| crystal | space group | system | theory | remark | result | experimental value |
|---|---|---|---|---|---|---|
| Sc9HfAl2 | #123 | - | MVS | - | D(E) averaged from about 0.4 eV below to about 0.4 eV above E_F 1.163 states/eV per atom | - |
| SrAu2SnS4 | I222 | (010) surface, 7.6 Å film | PBEsol+D3 | - | ionisation energy 5.62 eV | - |
| TiO2-II | Pbcn | - | r2SCAN meta-GGA | - | cell parameter a 4.546 angstrom; lattice parameter b 5.513 angstrom; lattice parameter c 4.894 angstrom | a = 4.531, b = 5.501, c = 4.906 Å (powder, on the paper's own axes) |
| YCu2Al3 | #191 | - | GGA-PBEsol | - | D(E) averaged from about 0.4 eV below to about 0.4 eV above E_F 0.278 states/eV per atom | - |
| Zn3Al2Sn3N8 | #6 | neutral vacancy on the nitrogen sublattice (site 3 of 8), relative to the pure elements, supercell of 32 atoms | GGA-PBEsol | - | defect formation energy 2.38 eV | - |
| CdSn4Se5 | I4/m | (100) surface, 14.0 Å film | HSE06 hybrid DFT | doubtful: the cells may differ in a second way, such as a distortion that only some of them made, so their differences needn't come from the stated change | calculated min. direct gap 1.069 eV | - |
| (010) VMo3 surface | #71 | film 6.5 angstroms in thickness | PET-MAD-S 1.6 (machine-learned potential) | - | E_surf 3.00 J m-2 | - |
| FeAuSb4 | #10 | - | GGA-PBEsol | - | mean atomic volume 22.4 Å^3/atom | - |
| Zn2InSb2 | P-3m1 | (11-20) surface, 8.6 Å film | HSEsol+SOC | - | E_vac − E_F 4.81 eV | - |
| (11-20) SiSn surface | #186 | H-terminated 6.3 Å slab | r²SCAN+rVV10 | - | calculated min. direct gap 2.562 eV | - |
| Sn3Si2 | #8 | germanium-for-silicon substitution (next to 1 Si and 3 Sn), 1/12 substitution | r2SCAN meta-GGA | - | D(E) averaged from about 0.4 eV below to about 0.4 eV above E_F 0.068 states/eV per atom | - |
| ε-TiO | - | strontium-for-titanium substitution (6-fold site), 1/18 substitution | r²SCAN+D3(BJ) | - | D(E) averaged from about 0.4 eV below to about 0.4 eV above E_F 0.195 states/eV per atom | - |